Within DFT-PBEsol, A15 Nb3Si [#223] is found to have an average DOS within approximately ±0.4 eV of the Fermi level of 1.083 states/eV per atom. Within DFT-r2SCAN, zinc metagermanate ilmenite (under biaxial strain of -2.4% in the (0001) plane) is found to have a lowest optical phonon frequency at Γ (imaginary shown as negative) of 140.2 cm^-1, a mean clamped-ion dielectric constant of 3.917, a long-wavelength index of refraction (isotropic average) of 1.979 and a n_e − n_o of -0.005. Rb2PdF5 [P4/mmm] (+2.4% biaxial strain in the (100) plane) was studied in SevenNet-l3i5 (machine-learned potential), where its lowest optical phonon frequency at Γ (imaginary shown as negative) equals 30.30 cm^-1. the Au-Zn compound Au2Zn3 [#164] was studied in DFT-HSE06, where its average DOS within approximately ±0.2 eV of the Fermi level equals 0.274 states/eV per atom. Within DFT (LDA), MnP2 [P6/mmm] (remark: not the ground state; doubtful: it relaxed to a cell whose proportions differ from the given one's by over 8%) is found to have an average volume per atom of 12 A^3/atom. Within DFT-PBEsol, CuAuAgIn [P42/mmc] is found to have a K_0 of 125 GPa. Within MACE-MPA-0+D3(BJ) (machine-learned potential), SiBr2Cl [#12] (external pressure of 2 GPa) is found to have an average volume per atom of 30 A^3/atom. Within DFT-PBEsol, BaCo2GeP [I4mm] is found to have an average DOS within approximately ±0.2 eV of the Fermi level of 0.527 states/eV per atom, a G_Hill of 53.12 GPa, an aggregate Young's modulus Y (VRH) of 132.3 GPa, a second-order elastic constant C11 of 165.2 GPa, a second-order elastic constant C12 of 53.13 GPa and a second-order elastic constant C13 of 62.00 GPa. Within r2SCAN+SOC, the Co-Ni-Al compound Co2NiAl [#123] (uniaxial strain ε = -3% along [110]) is found to have an average DOS within approximately ±0.2 eV of the Fermi level of 0.660 states/eV per atom, a largest atomic spin magnetic moment of 1.658 μ_B and a maximum absolute m_orb over all atomic sites of 0.066 μ_B. Within DFT-r2SCAN, Pd2Si (dipalladium silicide) [#71] is found to have an average DOS within approximately ±0.2 eV of the Fermi level of 0.308 states/eV per atom, an average electron speed at the Fermi level of 8.941 10⁵ m/s, a direction-averaged ω_p of 7.245 eV and a bulk resistivity × MFP, directional mean of 9.141 10⁻¹⁶ Ω m². Experimentally, Pd2Si (P-62m) has a plasma energy of 2.8 eV (Drude fit to optical constants). the Mg-Au-Al compound MgAu2Al [#123] was studied in DFT-HSE06, where its average DOS within approximately ±0.2 eV of the Fermi level equals 0.229 states/eV per atom, its average electron speed at the Fermi level equals 12.93 10⁵ m/s, its G_Hill equals 32.24 GPa, its aggregate Young's modulus Y (VRH) equals 88.23 GPa, its second-order elastic constant C11 equals 179.4 GPa and its second-order elastic constant C12 equals 56.15 GPa. YNiHgGe2 [I-4m2] (+2.25% biaxial strain in the (001) plane) was studied in HISS, where its theoretical band gap E_g equals 0.0 eV. Sr2Sc2Si2PN5 [#1] was studied in HLE17, where its m_e* equals 2.99 m₀. Hg2Zn3S3Se2 [#160] was studied in DFT-r2SCAN (remark: doubtful), where its lattice thermal conductivity κ_L along c at 300 K equals 0.353 W/(m K). Within PET-MAD-S 1.6 (machine-learned potential), B2AsSb [R3m] (-3% uniaxial strain along [1-100]) is found to have a direction-averaged lattice contribution to the thermal conductivity at 300 K of 274.7 W/(m K), a phonon thermal conductivity perpendicular to the c-axis at 300 K of 327.1 W/(m K), a lattice thermal conductivity κ_L along c at 300 K of 169.7 W/(m K) and a lattice thermal conductivity (κ_xx + κ_yy + κ_zz)/3 at 300 K with one isotope per element of 336.8 W/(m K). the Fe-Pt-Co compound Fe2Pt3Co [#12] was studied in DFT-HSE06, where its theoretical band gap E_g equals 0.0 eV. Within DFT (LDA), Nb2Ni2SiGe [Imma] is found to have a theoretical band gap E_g of 0.0 eV. Within rVV10, TaWSe3Te [P3m1] (remark: without LO-TO splitting) is found to have a highest optical phonon frequency at Γ of 273 cm^-1. the calcium rhenium fluoride CaReF6 [#148] (under biaxial strain of -2% in the (11-20) plane) was studied in HSEsol, where its largest atomic spin magnetic moment equals 1.775 μ_B. AlBNP [#26] was studied in DFT-PBEsol, where its average volume per atom equals 12 A^3/atom. HfZnAl2 [I4/mmm] was studied in DFT-PBEsol, where its average DOS within approximately ±0.2 eV of the Fermi level equals 0.668 states/eV per atom, its average electron speed at the Fermi level equals 4.774 10⁵ m/s, its G_Hill equals 61.03 GPa, its aggregate Young's modulus Y (VRH) equals 154.3 GPa, its second-order elastic constant C11 equals 158.0 GPa and its second-order elastic constant C12 equals 111.6 GPa. Within B3LYP, CdIn2SiO6 [#146] (under biaxial strain of +0.75% in the (0001) plane) is found to have a theoretical minimum direct band gap of 3.545 eV. Cu2HgBrCl2I [#1] was studied in PET-OMAD-S (machine-learned potential), where its G_Hill equals 7.56 GPa, its aggregate Young's modulus Y (VRH) equals 20.15 GPa, its highest Γ-point phonon frequency of the simulation cell equals 245.8 cm^-1, its energy of mixing ΔE_mix (reference states: Cu2HgBr3I and Cu2HgCl3I, both in space group P1) equals 0.233 meV per atom, its Poisson's ratio from the Hill-averaged bulk and shear moduli equals 0.333 and its v_L (polycrystal) equals 2.356 km s⁻¹. Within DFT-HSE06, MgCN2 (magnesium carbodiimide) [#166] (uniaxial strain ε = -0.8% along [11-20]) is found to have a lattice parameter c of 14.12 Å, a crystal density of 2.465 g/cm3, a mean NN distance of 1.464 Å, a minimum distance from N to its nearest neighbors of 1.221 Å, a d_max from N to its first coordination shell of 1.221 Å and an average lateral strain of 0.160 %. When unstrained MgCN2 (R-3m) is measured, a = 3.273, c = 14.128 Å (powder X-ray diffraction). Cs3RbN6I2 [P4] was studied in DFT-r2SCAN, where its static ε_r equals 6. Within PET-OMAD-S (machine-learned potential), CsRbPbZn2S4 [#8] is found to have a K_0 of 29 GPa. Within optB88-vdW, the Nb-Au-Ag compound NbAuAg [#67] (remark: doubtful: it includes the strain energy of another functional's geometry) is found to have a heat of formation of -0.1 eV per atom. Within rVV10, ZrW2S2Se4 [C2] is found to have a heat of formation of -0.7 eV per atom. the Nb-W-V compound NbWV4 [#216] was studied in MACE-MPA-0 (machine-learned potential), where its K_0 equals 214 GPa. Within CHGNet 0.3.0 (machine-learned potential), YNbO4 (yttrium orthoniobate) [#13] (uniaxial strain ε = +1.2% along [100]) is found to have an average volume per atom of 13 A^3/atom. As measured, unstrained YNbO4 (C2/c) has a volume of 12.36 Å³/atom (diffraction). Mg6CdZn [I4/mmm] was studied in BLYP, where its average DOS within approximately ±0.2 eV of the Fermi level equals 0.404 states/eV per atom. Within rVV10, Pt3SSe2Te3 [#156] is found to have an average volume per atom of 24 A^3/atom.